Crystal & Space group & System & Theory & Remark & Computed energy band gap [eV] & measured \\
\hline
NiPtRh6 & Cmmm & - & DFT-LDA & - & 0.00 & - \\
SnIn6Te10 & R-3m & on the lattice of SnSb6Te10 & rVV10 & - & 0.00 & - \\
AlTaTi2 & P4/mmm & - & rSCAN & - & 0.00 & - \\
Al4Ga4Se7Te & P3m1 & - & TASK & - & 1.54 & - \\
AlCr2 & I4/mcm & - & WC & - & 0.00 & - \\
AsNb2P7Ta2 & P1 & - & HSE06 hybrid DFT & - & 0.00 & - \\
Fe3HfSb2Ti & P1 & - & DFT (PBEsol) & - & 0.60 & - \\
AsOF & P41212 & - & HSE06 hybrid DFT & - & 3.50 & - \\
CdCl6InRb & P312 & - & r2SCAN meta-GGA & - & 4.26 & - \\
wurtzite TeZn & - & (10-10) biaxial strain, ε = -2.4% & HSE06 hybrid DFT & - & 2.17 & TeZn (P63mc): band gap 2.3 eV (nanostructure, micro-photoluminescence of single nanowires at room temperature) \\
Al2Ti & Cmcm & at the lattice parameters of TiSi2 & DFT-LDA & - & 0.00 & - \\
Hf4PdPt & P4/mmm & (001) biaxial strain, ε = +1.5% & SCAN & - & 0.00 & - \\
Fe7Sn7F34 & C2/m & on the lattice of Fe7Pb7F34 & DFT (PBEsol) & doubtful: the gap is so narrow that the bands may be crossed or inverted & 0.07 & - \\
Nb2IrAl3 & P63/mmc & - & HSE06 hybrid DFT & - & 0.00 & - \\
SnV4W4 & Imm2 & at a pressure of 2 GPa & r2SCAN meta-GGA & - & 0.00 & - \\
AlFe5Ga2 & I4/mmm & FM & PBEsol+SOC & - & 0.00 & - \\